Computed values

monoclinic Fr2Na3Br5 (francium sodium bromide) [C2/m], (010) surface, 7.0 Å thick film | r2SCAN | ionization energy 5.7 eV
monoclinic Sr2FeNbO6 (strontium iron niobium oxide) [P2_1/c], (010) surface, 11.1 Å thick film | HSE06 (remark: not the ground state) | avg. NN distance r_NN 2.016 Å | extent of the slab's atomic coordinates along the surface normal 10.42 Å | smallest interatomic separation 1.779 Å
Fe6Al2B [P-62m] | PBEsol | a-axis length 6.361 Å | c 2.810 Å | theoretical density 6.744 g/cm3 | avg. NN distance r_NN 2.245 Å | mean bond length at the Al site for 9-fold coordination 2.466 Å
monoclinic La2ScZrAs4 (lanthanum scandium zirconium arsenide) [P2/m], neutral La_Sc, 32-atom simulation cell | r2SCAN | D(E) averaged from about 0.4 eV below to about 0.4 eV above E_F 0.276 states/eV per atom
monoclinic MgCdZnSeS2 [C2] | LDA | electron effective mass 0.15 m0
TaIr7 [Fm-3m], neutral C interstitial, 32-atom cell | HSE06 | D(E) averaged from about 0.4 eV below to about 0.4 eV above E_F 0.525 states/eV per atom
tetragonal MgMo2Si2 (magnesium molybdenum silicide) [P4/mbm], (100) surface, 13.2 Å thick film | rev-vdW-DF2 (remark: doubtful: it includes the strain energy of another functional's geometry) | surface energy σ 2.5 J/m2
TaPt [Cmcm] | PET-MAD-S 1.6 (machine-learned potential) | formation enthalpy -0.7 eV/atom
sinoite (Si2N2O), H_O, 1 of 12 replaced | PBEsol | theoretical maximum bandgap in the neighbourhood of the Fermi energy 2.928 eV | theoretical ε(lowest unoccupied) − ε(highest occupied) 0.733 eV
ZrTi2Ni9 [R-3m] | r2SCAN+SOC | cell volume per atom 12 Å³/atom
monoclinic La7RuPt4 intermetallic [Cm], Co_Pt (site 4 of 4), 1 of 12 replaced | r2SCAN | a-axis length 13.82 Å | length of lattice vector b 4.147 Å | c 12.54 Å | mean dopant-site bond length (CN = 6) 2.853 Å | relative change in volume per atom -1.307 %
trigonal RuCo2Ag intermetallic [P3m1], (11-20) surface, 5.3 Å thick film | HSE06 | D(E) averaged from about 0.2 eV below to about 0.2 eV above E_F 0.362 states/eV per atom | spin polarisation near the Fermi level -10.85 % | maximum local spin moment 2.195 μ_B
VZnGa2 [I-4m2], (100) surface, 3.6 Å film | PBEsol (remark: doubtful: the cells may be in different spin or electronic states, so their differences needn't come from the stated change) | surface energy σ 1.9 J/m2
tetragonal Sc5ZrIn4 intermetallic [P4/mmm], (110) surface, 9.3 Å thick film | HSE06 | theoretical bandgap energy 0.0 eV
WMo2S4Te2 [Cm] | PET-OMat-S+D3(BJ) (machine-learned potential) (remark: without LO-TO splitting) | highest optical phonon frequency at Γ 431 cm-1
monoclinic ordered Sn0.5Ge0.5SSe [Cm], two-dimensional (2D) nanosheet, layer number N = 1 | SevenNet-0+D3(BJ) (machine-learned potential) | formation enthalpy -0.3 eV/atom
MgNi2Ga intermetallic, (110) surface slab, ~8 Å thick, outermost Ga replaced by In | HSE06 (remark: doubtful) | D(E) averaged from about 0.2 eV below to about 0.2 eV above E_F 0.342 states/eV per atom
(100)-oriented perovskite ZnGeO3 surface [Pnma], 5.1 Å thick film | PBEsol | conduction band minimum below the vacuum level 5.0 eV
tetragonal RuAl2 intermetallic [I4/mmm], Re_Al, 1 of 18 replaced | HSE06 | theoretical maximum bandgap in the neighbourhood of the Fermi energy 0.206 eV | theoretical ε(lowest unoccupied) − ε(highest occupied) 0.000 eV [measured: undoped RuAl2 (Fddd): band gap 0.3 eV (polycrystal, 95% dense, Arrhenius fit of resistivity above 500 K)]
orthorhombic IrF4 (iridium fluoride) [Fdd2], (010) surface, 9.5 Å thick film | r2SCAN | surface energy σ 0.7 J/m2
orthorhombic Cd6S5Se [Pmmm], I_S (site 3 of 3), 1 of 20 replaced | HSE06 | theoretical maximum bandgap in the neighbourhood of the Fermi energy 0.829 eV | theoretical ε(lowest unoccupied) − ε(highest occupied) 0.000 eV
ZrTe3 [P21/m], S substituting for Te (site 1 of 3), 1 in 24 | vdW-DF3-opt1 | substitution energy E_sub -0.8 eV
hexagonal Ti2PBi [P6_3/mmc] | HSE06 | theoretical bandgap energy 0.0 eV
(101)-oriented tetragonal ordered TiIn0.8Al0.2 surface [P4/mmm], 11.6 Å thick film | PBEsol | D(E) averaged from about 0.2 eV below to about 0.2 eV above E_F 0.921 states/eV per atom
monoclinic Co3Pt4Ni2 intermetallic [C2/m] | MACE-MPA-0 (machine-learned potential) | cell volume per atom 13 Å³/atom
orthorhombic NiB (nickel boride) [Pnma], (001) surface, 11.8 Å thick film | PBEsol | D(E) averaged from about 0.2 eV below to about 0.2 eV above E_F 0.403 states/eV per atom
CV2 [P-3m1], Sn substituting for V, 1 in 18 | vdW-DF-cx | D(E) averaged from about 0.4 eV below to about 0.4 eV above E_F 0.581 states/eV per atom
(001)-oriented 3C-SrIrO3 surface, 11.0 Å thick film | HSEsol+SOC (remark: doubtful: this k-mesh is coarse for a metal) | ionization energy 5.5 eV
(11-20)-oriented rhombohedral MoGeO2 surface [R-3m], 4.2 Å thick film | r2SCAN (remark: doubtful) | D(E) averaged from about 0.2 eV below to about 0.2 eV above E_F 0.372 states/eV per atom
(010)-oriented monoclinic CuAlSeTe surface [Cc], 16.3 Å thick film | HSE06 | theoretical minimum direct energy gap 2.428 eV
Sc3CuZn3Si2 [P31m], In substituting for Si, 1 in 6 | r2SCAN | a-axis length 6.496 Å | c 4.079 Å | mean dopant-site bond length (CN = 9) 2.802 Å | relative change in volume per atom 2.516 %
Ta6Nb [C2/m], (100) surface, 15.4 Å film | r2SCAN+SOC | workfunction 4.1 eV